{"formula": "antifluorite K2Se", "expt.": "volume = 37.69 Å³/atom (diffraction)", "xc": "DFT (r2SCAN)", "volume [Å3/atom]": 37.8}
{"formula": "TaSbNbAsO10", "sg": "Amm2, No. 38", "xc": "DFT (PBE)", "volume [Å3/atom]": 16.2}
{"formula": "zinc-blende AlAs", "sg": "F-43m", "expt.": "volume = 22.67 Å³/atom (diffraction)", "xc": "GFN1-xTB (tight binding)", "volume [Å3/atom]": 21.7}
{"formula": "HfZrTiGeO8", "sg": "P2", "xc": "DFT (PBE)", "volume [Å3/atom]": 12.9}